Computed values

OFR2 predicts that PtSeTe (P21/m) (remark: doubtful: it includes the strain energy of another functional's geometry) has a formation enthalpy of -0.41 eV per atom.

r2SCAN gives tetragonal Ti4SiBi2 (101) (I4/mcm, no. 140) (d_slab = 6.6 Å) a nearest-neighbor distance averaged over all atoms of 2.596 Å, an extent of the slab's atomic coordinates along the surface normal of 5.704 Å and a shortest interatomic distance of 2.481 Å.

PBEsol predicts that Sc_Ti (site 2 of 2) in monoclinic Sr2Ti3O8 (C2/m, no. 12) (on 1 of 6 sublattice sites) (remark: doubtful: the moment doesn't fit the electron count, so bands are partly filled on this k-mesh) has a net spin magnetisation per cell of 0.641 μB and a max. atomic spin moment m_s of 0.084 μB.

PBEsol predicts that the (100) surface of Mg2CdZnO4 (I-42m) (7.1 Å film) has a CBM depth below vacuum of 5.97 eV.

rVV10 predicts that a neutral Rb interstitial in RbO8 (P4/mmm) (36-atom cell, Rb-rich) has a formation energy of -1.92 eV.

r2SCAN+SOC predicts that Zr_Hf in cubic HfRu3C (Pm-3m, no. 221) (on 1 of 8 sublattice sites) has a ΔE_sub of 0.12 eV.

When CuInS2 (I-42d) is measured, the band gap is 1.53 eV (bulk). HSE03+SOC predicts that orthorhombic CuInS2 (Pnma, no. 62) has a calculated minimum direct band gap of 1.232 eV.

PBEsol predicts that a thin film exposing the (11-20) face of Ag3Al (t ≈ 9 Å, outermost Ag atoms replaced with Zn) has a nearest-neighbor distance averaged over all atoms of 2.651 Å, a thickness between the outermost atoms of 7.070 Å and a d_NN between a substituted site and the rest of the film of 2.625 Å.

Experiment gives Cr7Se8 (C2/m) b = 7.374 Å (diffraction, on the paper's own axes). PBEsol predicts that Cr7Se8 (C2/m) has a cell parameter a of 11.65 Å, a length of lattice vector b of 7.375 Å and a c-axis lattice parameter of 8.371 Å.

PBEsol gives tetragonal Ba2AgSbO6 (I4/m, no. 87) (remark: doubtful) a harmonic mean of the directional hole effective masses of 2.232 m₀.

HSE06 predicts that the (10-10) surface of MnGe (P6/mmm) (7.2 Å film) has a magnetic moment of 1.67 μB/atom.

HSE06 predicts that Ga substituting for Al (next to 6 Al, 4 Fe and 4 Ni) in Fe2NiAl3 (P4/mmm) (1 in 12) has an electronic density of states near the Fermi level (within about 0.4 eV) of 0.223 states/eV per atom, a spin polarization around the Fermi energy of -13.74 %, a net spin magnetisation per cell of 3.981 μB and a max. atomic spin moment m_s of 0.765 μB.

BEEF-vdW predicts that P_O (next to 2 Ni) in orthorhombic La2NiO4 (Cmce, no. 64) (6.25% P doping) has an electronic density of states near the Fermi level (within about 0.4 eV) of 0.286 states/eV per atom, a spin polarization around the Fermi energy of -26.46 %, a net spin magnetisation per cell of 3.584 μB and a max. atomic spin moment m_s of 1.163 μB.

MACE-MPA-0 (machine-learned potential) predicts that V_Nb^{0} in cubic NbCr4Ga (F-43m, no. 216) (24 atoms per supercell, pure elements as reference) has a formation energy of 3.87 eV.

BLYP predicts that monoclinic ordered Mn2Ga0.5Al2.5 (100) (C2/m, no. 12) (d_slab = 11.8 Å) has a work function φ of 4.11 eV.

r2SCAN gives Zr_Hf^{0} in trigonal Hf2ZrC2N (P-3m1, no. 164) (24 atoms/cell) an avg. 1NN radial relaxation around the defect (+ outward, − inward) of 0.017 Å and a maximum displacement of a host atom from its unrelaxed position of 0.021 Å.